{"compound": "Sc2In", "space_group": "P63/mmc", "system": "(10-10)-oriented surface, 12.9 Å slab", "method": "DFT-PBEsol", "WF [eV]": 3.79}
{"compound": "HfRuTiN3", "space_group": "Imm2", "method": "DFT-PBEsol", "V/N [Å³/atom]": 10.6}
{"compound": "ordered In0.5Al0.5P0.5As0.5", "space_group": "P3m1", "system": "(11-20)-oriented surface, 4.1 Å slab", "method": "DFT-HSE06", "E_vac − E_VBM [eV]": 6.13}
{"compound": "Li2Ga", "space_group": "Cmcm", "measured": "formation enthalpy = -73.8 kJ/mol (by direct reaction calorimetry)", "method": "DFT-PBEsol", "formation enthalpy [eV per atom]": -0.31}